DFT results

| Crystal | Space group | Case | Theory | Remark | Result | measured |
|---|---|---|---|---|---|---|
| AlGaHg2 | C2/m, monoclinic | - | LDA | - | near-Fermi-level density of states (DOS, window half-width ≈ 0.2 eV) 0.334 states/eV per atom | - |
| SnHgCuAgS4 | I-4, tetragonal | +1% equibiaxial strain in (100) | r²SCAN | - | E_strained − E_unstrained 0.734 meV/atom; average in-plane stress (tensile positive) 0.519 GPa | - |
| MoReS4 | Amm2, orthorhombic | - | rVV10 | - | formation enthalpy -0.67 eV atom⁻¹ | - |
| RhRbSe2 | R-3m, rhombohedral | - | MACE-MPA-0 (machine-learned potential) | - | formation enthalpy -0.68 eV atom⁻¹ | - |
| Ga2Mg2CaN4 | Cm, monoclinic | - | HSE06 | - | computed smallest valence-to-conduction band gap at the same k-point 2.864 eV | - |
| RuSi4P4 | P1, triclinic | - | Hartree-Fock | - | average volume per atom 17.9 Å³/atom | - |
| CaCs2O2 | P-3m1, trigonal | - | HLE16 | - | average electron effective mass 0.84 m0 | - |
| AlCuNi2 | P4/mmm, tetragonal | - | PBEsol | - | formation enthalpy -0.42 eV atom⁻¹ | AlCuNi2 (alloy, Pm-3m): formation enthalpy = -155.6 kJ/mol (high-temperature direct reaction calorimetry) |
| LaSb2O4I | P4/mmm, tetragonal | - | HSE06 | - | computed smallest valence-to-conduction band gap at the same k-point 1.883 eV | - |
| WYO4 | Cmmm, orthorhombic | - | mBEEF | doubtful: it includes the strain energy of another functional's geometry | formation enthalpy -2.81 eV atom⁻¹ | - |
| PtRh2Hf | P4/mmm, tetragonal | - | PBEsol | - | near-Fermi-level density of states (DOS, window half-width ≈ 0.2 eV) 0.629 states/eV per atom; mean carrier speed at the Fermi energy 4.846 10⁵ m/s; VRH shear modulus G 141.1 GPa; Young's modulus (Voigt–Reuss–Hill average) 357.1 GPa; C11 397.4 GPa; C12 179.3 GPa | - |
| rock-salt CdSe | - | - | LDA | - | near-Fermi-level density of states (DOS, window half-width ≈ 0.2 eV) 0.318 states/eV per atom; mean carrier speed at the Fermi energy 4.575 10⁵ m/s | - |